| Crystal | Space group | System | experiment | Method | Remark | Result |
|---|---|---|---|---|---|---|
| ZrSi2C3 | No. 25 | - | - | HISS | - | calculated largest spacing between adjacent energy levels near the Fermi level 1.258 eV; calculated E_LUMO − E_HOMO 1.258 eV |
| In4Al2P3As3 | No. 156 | neutral As antisite on the In site (site 4 of 4), 48-atom simulation cell | - | HSE06 | - | calculated largest spacing between adjacent energy levels near the Fermi level 0.622 eV; calculated E_LUMO − E_HOMO 0.622 eV |
| Cs2Pt3Te4 | No. 69 | neutral missing Cs atom, 36-atom simulation cell | - | r2SCAN | - | calculated largest spacing between adjacent energy levels near the Fermi level 1.150 eV; calculated E_LUMO − E_HOMO 0.000 eV |
| Hf3ZrS6Se2 | P3m1 | neutral S vacancy (site 3 of 6), 48-atom cell | - | HISS | doubtful: a hybrid seldom loses a moment, so this one has probably kept a false state from its start | calculated largest spacing between adjacent energy levels near the Fermi level 1.181 eV; calculated E_LUMO − E_HOMO 0.000 eV; net spin magnetic moment per cell 0.000 μB; largest single-site spin moment (m_max) 0.043 μB |
| Mg2Zn3S4Se | No. 119 | - | - | DD-PBE0 | - | calculated largest spacing between adjacent energy levels near the Fermi level 3.884 eV; calculated E_LUMO − E_HOMO 3.884 eV |
| orthorhombic AgCNS | Pnnm | Te substituting for S, 1 in 8 | AgCNS (C2/c): band gap = 3.4 eV (powder, nanostructure, diffuse reflectance) | HISS+SOC | - | calculated largest spacing between adjacent energy levels near the Fermi level 3.615 eV; calculated E_LUMO − E_HOMO 3.615 eV |
| InGaZnO4 | No. 160 | - | InGaZnO4 (R-3m): band gap = 3.27 eV (powder, optical gap) | DD-r2SCANH | - | calculated largest spacing between adjacent energy levels near the Fermi level 4.036 eV; calculated E_LUMO − E_HOMO 4.036 eV |
| orthorhombic GeS | No. 62 | Ru substitutional on Ge, 1-in-16 replacement | undoped GeS (Pnma): band gap = 1.6 eV | sX-LDA | - | calculated largest spacing between adjacent energy levels near the Fermi level 1.464 eV; calculated E_LUMO − E_HOMO 1.464 eV |
| TlZnCl3 | Cc | - | - | HSE06 | - | calculated largest spacing between adjacent energy levels near the Fermi level 5.328 eV; calculated E_LUMO − E_HOMO 5.328 eV |
| BiSbOS2 | No. 67 | - | - | DD-RSH-CAM | - | calculated largest spacing between adjacent energy levels near the Fermi level 0.269 eV; calculated E_LUMO − E_HOMO 0.269 eV |
| Sr2BiNbO6 | No. 146 | neutral missing O atom (4-fold site), 30-atom simulation cell | - | HSE06 | - | calculated largest spacing between adjacent energy levels near the Fermi level 1.747 eV; calculated E_LUMO − E_HOMO 1.658 eV |
| Tl6SBr4 | No. 128 | neutral missing S atom, 44-atom simulation cell | - | r2SCANh | doubtful | calculated largest spacing between adjacent energy levels near the Fermi level 1.317 eV |
| CdSe | Fm-3m | Na substituting for Cd, 1 in 16 | undoped CdSe (hexagonal, P63mc): band gap = 1.75 eV (293 K) | HSE06 | - | calculated largest spacing between adjacent energy levels near the Fermi level 0.521 eV; calculated E_LUMO − E_HOMO 0.000 eV |
| Cs3PoSe | No. 174 | neutral Se antisite on the Po site (site 2 of 2), 30-atom simulation cell | - | r2SCAN | - | calculated largest spacing between adjacent energy levels near the Fermi level 1.391 eV; calculated E_LUMO − E_HOMO 1.391 eV |
| InGaTe2 | No. 156 | - | - | r2SCAN+D4 | - | calculated largest spacing between adjacent energy levels near the Fermi level 0.609 eV; calculated E_LUMO − E_HOMO 0.609 eV |
| cubic HfV2O7 | No. 205 | - | - | HISS | - | calculated largest spacing between adjacent energy levels near the Fermi level 5.040 eV; calculated E_LUMO − E_HOMO 5.040 eV |